compound, space group, case, functional, remark, theoretical bandgap energy [eV], lab value
hexagonal close-packed Ni, -, -, r²SCAN-L, -, 0.00, "Ni (Fm-3m): band gap = 0 eV (a metal, no gap)"
orthorhombic Sc3GeTe2, Fddd, "(001) facet, 6.0 Å film", DFT-PBEsol, -, 0.00, -
orthorhombic Hf2TiPt2NiAl3, Amm2, -, DFT-HSE06, -, 0.00, -
rhombohedral InSbSnS, R3m, "(11-20) facet, 9.5 Å film", DFT-HSE06, -, 1.19, -
monoclinic VSn2O6, C2/m, -, HISS, -, 4.24, -
orthorhombic ordered AgGaTe1.5Se0.5, Fmm2, -, DFT-HSE06, doubtful, 0.48, -
WReS4, -, sheet, DFT-PBEsol, -, 0.00, -
Hf5In2, -, "(100) film, about 13 Å thick ({211} on the underlying cubic axes), with Zr for the outermost Hf", HSEsol+SOC, -, 0.00, -
orthorhombic Pb4SnSe5, Immm, "(100) facet, 4.3 Å film", DFT-PBEsol, -, 1.38, -
tetragonal Nb4VIr5, P4/mmm, -, HSE12, -, 0.00, -
hexagonal Mn, P6/mmm, -, DFT-PBEsol, -, 0.00, "Mn (P4132): band gap = 0 eV (a metal, no gap)"
orthorhombic Ti3CN2, Cmcm, "(010) facet, 12.7 Å film", HISS, -, 0.00, -
In3Ga2Te3Se2, I4/mmm, "(100) surface, 6.2 Å film", DFT-HSE06, -, 0.00, -
hexagonal GdPdSb, P63mc, "(10-10) facet, 3.9 Å film", DFT-r2SCAN, -, 0.00, -
La3P2S, P-3m1, "(11-20) surface, 4.2 Å film", DFT-r2SCAN, -, 0.00, -
monoclinic Y2CrMoCSi2, Cm, "(010) facet, 5.6 Å film", DFT-HSE06, -, 0.00, -